Simulation summary

crystal	symmetry	method	birefringence	refractive index	experiment
monoclinic Na2ZnSiO4	Pc	r2SCAN, of the electrons alone, at long wavelengths	0.021	1.623	-
cubic perovskite KTaO3	-	r2SCANh, of the electrons alone, at long wavelengths	0.000	2.152	refractive index = 2.24 (cubic, single crystal, at 623 nm)
monoclinic Ag2CdSnSeS3	Cm	r2SCAN, of the electrons alone, at long wavelengths	0.071	2.723	-
orthorhombic CaSnO3	Pnma	r2SCAN, of the electrons alone, at long wavelengths	0.012	1.984	-
monoclinic Bi2TeO6	P2_1/c	r2SCANh, of the electrons alone, at long wavelengths	0.087	2.267	-
Ba3ZnTiWO9	P3m1	r2SCANh, of the electrons alone, at long wavelengths	0.046	2.121	-
tetragonal Zn2GeS4	I-4	HSEsol, of the electrons alone, at long wavelengths	0.001	2.351	-
GdAlO3 perovskite	Pnma	HSE06, on the structure from r2SCAN, of the electrons alone, at long wavelengths	0.028	1.981	-
orthorhombic GaAl2N3	Cmc2_1	r2SCAN, of the electrons alone, at long wavelengths	0.038	2.137	GaAl2N3 (alloy, P63mc): refractive index = 2.176 (film, in the basal plane, prism coupling at 632.8 nm)
tetragonal ordered Cd0.5Zn0.5Te	I-42d	r2SCANh, of the electrons alone, at long wavelengths	0.018	2.693	-
hexagonal InGaO3	P6_3/mmc	r2SCANh, of the electrons alone, at long wavelengths	0.026	1.968	-
orthorhombic Sr2Ga2O5	Pbca	r2SCANh, of the electrons alone, at long wavelengths	0.010	1.797	-
tetragonal Nd2O2Te	I4/mmm	HSE06, of the electrons alone, at long wavelengths	0.250	2.462	-
La3Ga5O12	Ia-3d	r2SCANh, of the electrons alone, at long wavelengths	0.000	1.953	-
Ag2BeGeO4	I-4	HSE06, of the electrons alone, at long wavelengths	0.026	1.978	-
cubic GaAs	-	r2SCANh, of the electrons alone, at long wavelengths	0.000	3.281	refractive index = 3.3 (zincblende, 300 K)
Pr2Zr2O7	Fd-3m	r2SCANh, of the electrons alone, at long wavelengths	0.000	2.057	-
monoclinic Ca2ScRuO6	P2_1/c	HSE06, on the structure from r2SCAN, of the electrons alone, at long wavelengths	0.034	2.277	-
K3MoO4	Pmn21	HSE06, on the structure from r2SCAN, of the electrons alone, at long wavelengths	0.025	1.598	-
rhombohedral In7Te10	R32	r2SCAN, of the electrons alone, at long wavelengths	0.111	2.902	-
monoclinic SrCaLaBiO6	P2_1	r2SCANh, of the electrons alone, at long wavelengths	0.034	1.983	-
monoclinic LiBi3O6	P2_1/c	r2SCANh, of the electrons alone, at long wavelengths	0.043	2.334	-
HgSc2O4	Fd-3m	r2SCANh, of the electrons alone, at long wavelengths	0.000	2.133	-
triclinic Cu2ZnSiTeSe3	P1	r2SCANh, of the electrons alone, at long wavelengths	0.032	2.814	-
BeZnSi2As4	I-4	r2SCANh, of the electrons alone, at long wavelengths	0.030	3.116	-
cubic CuBC4N4	P-43m	r2SCAN, of the electrons alone, at long wavelengths	0.000	1.767	-
1:2 ordered perovskite Ba3ZnTa2O9	-	r2SCAN, of the electrons alone, at long wavelengths	0.019	2.113	-
trigonal InGaTeO6	P321	r2SCAN, of the electrons alone, at long wavelengths	0.058	1.998	-
MgGeO3 ilmenite	-	r2SCAN, of the electrons alone, at long wavelengths	0.081	1.838	MgGeO3 (phase not stated): refractive index = 1.759 (at 589 nm, greatest principal value)
monoclinic AgSbSiO5	C2/c	r2SCAN0, of the electrons alone, at long wavelengths	0.035	1.791	-
orthorhombic MgTe2O5	Pbcn	r2SCANh, of the electrons alone, at long wavelengths	0.116	1.988	-
tetragonal NaAgGa2O4	I-4	r2SCANh, of the electrons alone, at long wavelengths	0.013	1.850	-